Computed values

YZnPO [#166] by ensemble Monte Carlo (on r²SCAN's valleys corrected by HSE06) (remark: with couplings borrowed from higher states) => maximum drift velocity of electrons at 600 K 0.55 10⁷ cm/s, field at which electrons reach 90% of their maximum velocity at 600 K 770 kV/cm, electron mobility along the field by Monte Carlo at 600 K 11 cm²/(V s), mean energy of electrons at 100 kV/cm and 600 K 0.086 eV, mean velocity of electrons over their first 50 nm at 100 kV/cm and 600 K 0.11 10⁷ cm/s, drift velocity of electrons at 100 kV/cm and 600 K 0.11 10⁷ cm/s
Bi₂TeO₆ [#61], temperature: 300 by Boltzmann equation in PET-MAD, on a structure that the potential relaxed and DFT didn't => share of the lattice thermal conductivity that is tunnelling between modes at 300 K by the Boltzmann equation in a learned potential 15.46 %, share of the heat-carrying phonons' scattering that is by four-phonon collisions at 300 K by the Boltzmann equation in a learned potential 7.9 %, free path beyond which half of the heat is carried at 300 K by the Boltzmann equation in a learned potential 7.0 nm, lattice thermal conductivity along a at 300 K by the Boltzmann equation in a learned potential 3.41 W/(m K), lattice thermal conductivity along b at 300 K by the Boltzmann equation in a learned potential 3.94 W/(m K), lattice thermal conductivity along c at 300 K by the Boltzmann equation in a learned potential 1.59 W/(m K)
PtHfO₄ [#31] by DFT (r2SCAN) => bulk modulus 224 GPa
MgZn₃Sb₈O₁₆ [#21] by r²SCAN+rVV10 => bulk modulus 60 GPa
Sr(ClO₃)₂ [#4] by hybrid DFT (HSE06) => calculated least direct gap 6.54 eV
CsAsTeO₆ [#149] by DFT (r2SCAN) => energy of formation -1.42 eV per atom
KBaBiUO₇ [#74], temperature: 300 by DFT (r2SCAN) => lattice thermal conductivity along c at 300 K by the Boltzmann equation in r2SCAN 1.62 W/(m K)
Mn₃Ge [#63], double counting: fixed, bands: r2scan, kelvin: 600 by r²SCAN+DMFT at 600 K with a fixed double counting => resistivity's change with a tenth of the assumed scattering rate 1 %, paramagnet's power factor at 600 K by DMFT 0.0 μW/(cm K²), paramagnet's electronic thermal conductivity at 600 K by DMFT 7.6 W/(m K)
CoMn₂N₃(011̄2) [#164] by DFT (r2SCAN) => surface energy 2.27 J/m²
LaBiO₃ [#161], temperature: 300 by Boltzmann equation in PET-MAD, on a structure that the potential relaxed and DFT didn't => share of the lattice thermal conductivity that is tunnelling between modes at 300 K by the Boltzmann equation in a learned potential 34.11 %, share of the heat-carrying phonons' scattering that is by four-phonon collisions at 300 K by the Boltzmann equation in a learned potential 14.5 %, free path beyond which half of the heat is carried at 300 K by the Boltzmann equation in a learned potential 4.0 nm, lattice thermal conductivity along a at 300 K by the Boltzmann equation in a learned potential 1.94 W/(m K), lattice thermal conductivity along b at 300 K by the Boltzmann equation in a learned potential 1.94 W/(m K), lattice thermal conductivity along c at 300 K by the Boltzmann equation in a learned potential 1.54 W/(m K)
BaSeO3 [R3m] by DFT (r2SCAN) => volume 16.8 Å³ per atom
Cu2ZnTi2Ta2O12 [P1] by r²SCAN+U => density 6.65 g/cm³, energy above competing phases 78 meV/atom
Ir2Al3 [Immm] by r²SCAN, from the Fermi surface => mean plasma frequency 4.78 eV
La₂YTa₂SbO₁₂ [#15] by a learned potential, harmonic, on a structure that the potential relaxed and DFT didn't => lowest optical phonon at Γ (negative if imaginary) by a learned potential 83 cm⁻¹, highest phonon at Γ without the LO shift by a learned potential 821 cm⁻¹, lowest phonon among the waves that double the cell (negative if imaginary) by a learned potential 46 cm⁻¹, most imaginary phonon (negative, or 0 if there is none) by a learned potential 0 cm⁻¹, top of the phonon spectrum by a learned potential 835 cm⁻¹, mean phonon frequency by a learned potential 360 cm⁻¹
K₂Ag(101) [#140] by DFT (r2SCAN) => surface energy 0.07 J/m²
Rb₂Li₂HgCdS₄ [#115] by r²SCAN+rVV10 => volume 23.8 Å³ per atom
ThOs₂P₂ [#62] by r²SCAN with spin-orbit coupling => inversion energy by r2SCAN (negative if inverted) 0.43 eV
MgP₂N₄ [#148] by a learned potential, Reuss's bound at 300 K, on a structure that the potential relaxed and DFT didn't => Reuss bulk modulus at 300 K by a learned potential 200.0 GPa
LuC [Fm-3m] by DFT (r2SCAN) => net moment 0.00 μB per atom
orthorhombic LaScO3 [Pnma] by r²SCAN, of the electrons alone, at long wavelengths => birefringence 0.040, refractive index 2.152 [experimental value: LaScO3 (Pnma): refractive index = 2.15 (film, ellipsometry at 400 nm)]
Te4Se [P3121] by r²SCAN+rVV10 => density 5.99 g/cm³, energy above competing phases 3 meV/atom, cohesive energy 2.55 eV/atom
ScGa₃H [#221] by DFT (r2SCAN) => energy of formation -0.13 eV per atom
Ba₂Hf₇O₁₆ [#148] by Boltzmann equation in r²SCAN => share of the lattice thermal conductivity that is tunnelling between modes at 300 K by the Boltzmann equation in r2SCAN 13.99 %, ratio of the best direction's lattice thermal conductivity to the worst's at 300 K by the Boltzmann equation in r2SCAN 1.56, lattice thermal conductivity in its worst direction at 300 K by the Boltzmann equation in r2SCAN 3.93 W/(m K), mean width of the phonons, as a share of their frequency, in r2SCAN at 300 K 2.7 %, mean lattice thermal conductivity at 300 K by the Boltzmann equation in r2SCAN 4.67 W/(m K)
GeBr₄ [#215] by hybrid DFT (HSE06) => calculated least direct gap 3.51 eV, calculated band gap with spin-orbit coupling 3.39 eV
Ag2PtO3 [Cm], (010) surface by DFT (r2SCAN) => ionization potential 5.80 eV
Li₃Zn₂Sn₄ [#194] by DFT (r2SCAN) => density 5.09 g/cm³, energy above competing phases 123 meV/atom, cohesive energy 2.46 eV/atom, states at Fermi level 0.20 per eV per atom
UNi₂Si₂ [#139] by DFT (r2SCAN) => net moment 0.00 μB per atom
Ca₄NdO₅ [#12] by DFT (r2SCAN) => bulk modulus 121 GPa
InP₄N₆ [#12] by DFT (r2SCAN) => volume 15.8 Å³ per atom
CdGa₂SnP₄ [#111] by r²SCAN+rVV10 => energy of formation -0.30 eV per atom
Hf₃ZrNb₂Al₂(010) [#47] by DFT (r2SCAN) => surface energy 1.92 J/m²
CsCl-type ScPt by revTPSS => volume 17.5 Å³ per atom [experimental value: volume = 17.48 Å³/atom (diffraction)]